DFT results

TaMoB [Cmcm, no. 63] was studied in rev-vdW-DF2, where its density of states within about 0.2 eV of the Fermi level equals 0.361 states/eV per atom.
The (100) surface of SrCuNiP2 [I-4m2] (10.0 Å film) was studied in LDA, where its density of states within about 0.2 eV of the Fermi level equals 0.362 states/eV per atom.
Sr2V2O7 [C2/m] was studied in HSE06, where its computed widest gap near the Fermi level equals 5.010 eV and its computed gap between filled and empty levels equals 5.010 eV. In experiments on Sr2V2O7 (P-1), the band gap is 2.97 eV (powder, UV-visible absorption edge).
A nitrogen atom occupying a selenium lattice site in Nb5Se4 [I4/m, no. 87] (1 of 12 replaced) was studied in PBEsol, where its density of states within about 0.4 eV of the Fermi level equals 0.520 states/eV per atom.
InGa7AsP7 [Pm] (far pair) was studied in SevenNet-l3i5 (machine-learned potential) (remark: doubtful: the cells may differ in a second way, such as a distortion that only some of them made, so their differences needn't come from the stated change), where its interaction energy of the pair (negative for attraction) equals 0.038 eV.
A thin (110)-oriented layer of IrCu (thickness ≈ 8 Å, indexed as {110} in the underlying tetragonal cell, Ag substituted for the outermost Cu) was studied in PBEsol, where its work function equals 5.18 eV.
Within r2SCAN+D3(BJ), the (100) ZrPt7Ge2 surface [I4/mmm, no. 139] (4.0-Å-thick slab) is found to have a density of states within about 0.2 eV of the Fermi level of 0.611 states/eV per atom.
Within r2SCAN, a calcium atom occupying a magnesium lattice site in BaMgGa [P4/nmm, no. 129] (1 of 8 replaced) is found to have a substitution energy of 0.30 eV.
Within r2SCAN+SOC, Sr3Ti2O6 [I4/mmm, no. 139] is found to have a density of states within about 0.4 eV of the Fermi level of 0.332 states/eV per atom.
Within r2SCAN, SrAu4Zn6 [P-6m2] is found to have a density of states within about 0.4 eV of the Fermi level of 0.350 states/eV per atom.
Within r2SCAN+rVV10, ZnCrAlS4 [Imma, no. 74] is found to have a largest spin moment on one atom of 2.859 μB.
AgCd2AlS4 [Ama2, no. 40] was studied in HSE06, where its electron effective mass equals 0.21 m_e.
The (100) surface of ZrPd3 [I4/mmm] (7.9 Å film) was studied in PET-OMat-S (machine-learned potential), where its surface energy equals 1.75 J/m2.
Within r2SCAN+D3(BJ), a 2D form of hafnium disulfide (HfS2) [R-3m, no. 166] (3L) is found to have an ionization potential of 6.68 eV.
Mg2CdZnTe4 [R3m, no. 160] was studied in PBEsol (remark: without LO-TO splitting), where its highest zone-center phonon equals 278 cm-1.
Cu substituting for Fe in FePt2Ni [P4/mmm] (1 in 8) was studied in BLYP, where its density of states within about 0.4 eV of the Fermi level equals 0.883 states/eV per atom, its spin polarisation near the Fermi level equals -46.83 %, its net spin moment of the cell equals 33.83 μB and its largest spin moment on one atom equals 3.173 μB.
the (001) Ti2TaGe6 surface [C222, no. 21] (13.5-Å-thick slab) was studied in HISS, where its work function equals 4.23 eV.
Within PBEsol, Mg2Cu [Fddd, no. 70] is found to have a density of states within about 0.4 eV of the Fermi level of 0.329 states/eV per atom.
the (110) Pd7In3 surface [C2/m, no. 12] (7.8-Å-thick slab) was studied in MGGAC, where its work function equals 4.51 eV.
Nb3WC4 [Fmm2] was studied in PET-OMat-S (machine-learned potential), where its formation energy equals -0.17 eV/atom.
Within HSE06, the (11-20) BaSrZnAl surface [R3m, no. 160] (4.5-Å-thick slab) is found to have a density of states within about 0.2 eV of the Fermi level of 0.792 states/eV per atom.
Li substituting for Cu in Cu3AsS4 [P-43m] (1 in 12) was studied in r2SCAN, where its lattice constant a equals 5.271 Å, its mean distance from the doped site to its 4 nearest neighbours equals 2.371 Å and its change in volume per atom equals 0.629 %.
Within HSE06, a thin (100)-oriented layer of YMn2GeSi (≈8 Å thick, Mn → Cr substitution at the outermost Mn sites) is found to have a magnetic moment of 1.50 μB/atom.
Within BEEF-vdW, the (010) barytocalcite BaCaC2O6 surface (5.2-Å-thick slab) is found to have an ionization potential of 6.30 eV.